As measured, unstrained Cu2HgGeS4 (I-42m) has a volume of 19.84 Å³/atom (diffraction).
Task: estimate the HSE12+SOC result for stannite-type Cu2HgGeS4 (-1% biaxial strain in the (100) plane).
Answer: V/N 19.9 A^3/atom

Q: What does PET-MAD-S 1.6 (machine-learned potential) give for TiVMo2N4 (titanium vanadium molybdenum nitride) (space group P3m1, no. 156)?
A: The K0 is 291 GPa.

Q: What does HSE06 give for Ga6BAs7 (space group R3m, no. 160) (on the lattice of Al6BAs7)?
A: The calculated Eg is 0.64 eV.

Q: What does PET-OMat-S (machine-learned potential) give for Zr4BN3 (space group Pm-3m, no. 221) (at 4 GPa)?
A: The V/N is 12.4 A^3/atom.

Q: What does HSE06 give for H4SnNBr3 (space group R3, no. 146)?
A: The calculated Eg^dir is 2.908 eV and the hole effective mass (harmonic mean over directions) is 0.381 m0.

Q: What does AM05 give for CaBi2TiO6 (calcium bismuth titanium oxide) (space group R3, no. 146) (at 8 GPa)?
A: The calculated Eg is 2.88 eV.

Q: What does r2SCAN give for BeTl2SiTe4 (space group Fmm2, no. 42)?
A: The hole effective mass (harmonic mean over directions) is 0.527 m0.

Task: estimate the r2SCAN result for intermetallic RhCo2Ir2Al5 (space group P4/mmm, no. 123).
Answer: V/N 12.6 A^3/atom

Q: What does r2SCAN give for intermetallic SrRu2Ga5 (space group Immm, no. 71) (+3% shear strain between [010] and [100])?
A: The mean density of states in a window of roughly ±0.2 eV centred on EF is 0.504 states/eV per atom, the strain energy Es is 2.269 meV atom⁻¹ and the τ_shear is 1.299 GPa.

Q: What does PBEsol give for SrP2PtO6 (space group R-3m, no. 166) (remark: doubtful: two programs disagree under PBEsol)?
A: The median energy of optical transitions is 6.470 eV.

Task: estimate the SevenNet-0 (machine-learned potential) result for Ti3Co2NiSi3 (titanium cobalt nickel silicide) (space group Cm, no. 8).
Answer: V/N 14.6 A^3/atom

Task: estimate the rev-vdW-DF2 result for HfZrO4 (space group P-4m2) (+2.4% biaxial strain in the (001) plane) (remark: doubtful).
Answer: hole effective mass (harmonic mean over directions) 1.354 m0

Q: What does PBEsol give for CuSbS2 (space group Pnma) (at 3 GPa)?
A: The hole effective mass (harmonic mean over directions) is 2.077 m0 and the median energy of optical transitions is 2.813 eV.

Task: estimate the PET-MAD-S 1.6 (machine-learned potential) result for Ba2CdP2 (barium cadmium phosphide) (space group Cmc2_1, no. 36).
Answer: V/N 30.7 A^3/atom

Task: estimate the TM result for intermetallic Ni2AgSn (space group Ama2, no. 40).
Answer: mean density of states in a window of roughly ±0.2 eV centred on EF 0.636 states/eV per atom

Q: What does PBE0@PBE give for InGa2Al3N6 (indium gallium aluminum nitride) (space group P3m1, no. 156) (-2.25% biaxial strain in the (0001) plane)?
A: The calculated Eg is 2.87 eV.

Task: estimate the MACE-MPA-0 (machine-learned potential) result for intermetallic V8Mo (space group I4/mmm, no. 139) (remark: without LO-TO splitting).
Answer: highest Γ-point phonon frequency 264 cm-1

Task: estimate the HSE06 result for ordered Cs0.5Rb1.5IrSb2 (space group Amm2, no. 38).
Answer: calculated Eg^dir 0.728 eV

Q: What does r2SCAN give for intermetallic VPt7 (space group Fm-3m, no. 225)?
A: The mean density of states in a window of roughly ±0.2 eV centred on EF is 1.278 states/eV per atom, the electron spin polarization in an energy window around EF is 28.88 %, the polycrystalline shear modulus in the Voigt-Reuss-Hill approximation is 76.70 GPa, the Hill Young's modulus EH is 209.3 GPa, the C11 is 334.9 GPa and the C12 is 217.7 GPa.

Q: What does HSE06 give for intermetallic Ba5Sn (space group P4/mmm, no. 123) (on the lattice of Ba5Ga)?
A: The calculated Eg is 0.00 eV.

Task: estimate the PBEsol result for SrNbSb2 (strontium niobium antimonide) (space group R-3m, no. 166).
Answer: V/N 26.9 A^3/atom

Task: estimate the HSE06+D3 result for carbon tetrafluoride phase II (at 4 GPa).
Answer: mean nearest-neighbour distance 1.322 Å, minimum first-shell distance around F 1.322 Å and longest F bond length in the first coordination shell 1.322 Å

Task: estimate the PBEsol result for IrPtSi2 (iridium platinum silicide) (space group Pmc2_1, no. 26).
Answer: calculated Eg 0.00 eV

Task: estimate the PET-OMat-S (machine-learned potential) result for Mn6Ga2C (manganese gallium carbide) (space group Fm-3m, no. 225).
Answer: polycrystalline shear modulus in the Voigt-Reuss-Hill approximation 69.36 GPa, Hill Young's modulus EH 167.0 GPa, C11 215.7 GPa, C12 3.68 GPa, C13 66.00 GPa and C33 144.7 GPa

Q: What does PET-OMAD-S (machine-learned potential) give for ScHf2NbC4 (scandium hafnium niobium carbide) (space group P2/m, no. 10)?
A: The V/N is 11.9 A^3/atom.

Q: What does r2SCAN give for Au7Ge (gold germanide) (space group Fm-3m, no. 225)?
A: The volumetric mass density is 17.06 g cm⁻³, the mean nearest-neighbour distance is 2.923 Å, the unit-cell parameter a is 8.267 Å and the average distance from the Au site to its 12 nearest neighbors is 2.923 Å.

Q: What does PBEsol give for Pb2MgZnTe4 (space group Pm)?
A: The calculated Eg^dir is 1.500 eV.

Q: What does OFR2 give for LiTaS3 (lithium tantalum sulfide) (space group Pnma, no. 62) (+3% biaxial strain in the (010) plane, other dimensions held)?
A: The calculated Eg^dir is 1.085 eV.

Task: estimate the rVV10 result for InSbSe4 (space group P-1, no. 2) (remark: doubtful: the cells may differ in a second way, such as a distortion that only some of them made, so their differences needn't come from the stated change).
Answer: relative energy E_rel (reference: P2/m ordering) -17.49 meV atom⁻¹

Q: What does RPA@r2SCAN give for AuAsF6 (space group Fm-3m, no. 225)?
A: The heat of formation is -1.73 eV per atom.

Q: What does PBEsol give for MnBiO3 (manganese bismuth oxide) (space group Pm-3m, no. 221)?
A: The V/N is 11.4 A^3/atom.

Task: estimate the r2SCAN+rVV10 result for CaCrF6 (calcium chromium fluoride) (space group R-3, no. 148).
Answer: net spin moment 0.25 μB/atom